Simulation summary

At the LDA level, Ru5Ti [Cmmm] (remark: doubtful: it includes the strain energy of another functional's geometry) shows a formation energy of -0.08 eV/atom.
At the r2SCAN level, Zn2HgCdS4 [I-4] (lattice fixed to that of CdHgZn2Se4) shows a calculated band gap of 1.05 eV.
According to r2SCAN, Al2CS [I-42d] has a lattice constant a of 5.009 Å, a lattice constant c of 9.676 Å, a density of 2.682 g/cm³ and a mean distance to the nearest neighbour of 2.059 Å.
According to HSE06, ScTiP2 [R-3m] (at 10 GPa) has a lowest optical phonon at the zone centre (negative if imaginary) of 235.6 cm⁻¹.
At the r2SCAN+SOC level, W3Pt [P2/m] shows a density of states within about 0.4 eV of the Fermi level of 0.697 states/eV per atom.
According to r2SCAN, AgB [P-3m1] has a resistivity times mean free path, ρλ (in the basal plane) of 6.770 10⁻¹⁶ Ω m² and a resistivity times mean free path, ρλ (along c) of 14.18 10⁻¹⁶ Ω m².
At the PBEsol level, AlHgAsSe [R3m] shows a calculated band gap of 0.19 eV.
At the rVV10 level, MgV2O2F8 [C2/m] shows a shear modulus (Hill average) of 9.41 GPa, a Young's modulus (Hill average) of 25.01 GPa and a Poisson's ratio (Hill average) of 0.329.
According to r2SCAN, HfHgF6 [R-3] (remark: doubtful: it relaxed to a cell whose proportions differ from the given one's by over 8%) has an electron effective mass of 0.75 m_e.
At the GAM level, Pt2Te2ClF3 [P1] shows a mean electronic relative permittivity of 6.986 and a long-wavelength refractive index (mean over directions) of 2.643.
When GaPO4 (P3121) is measured, the band gap is 7.1 eV. According to TASK, gallium(III) phosphate (GaPO4) [I-4] has a calculated band gap of 7.24 eV.
According to r2SCAN, CsAgHgSe2 [I-4m2] (remark: doubtful) has a hole mass (harmonic mean over directions) of 0.478 m_e.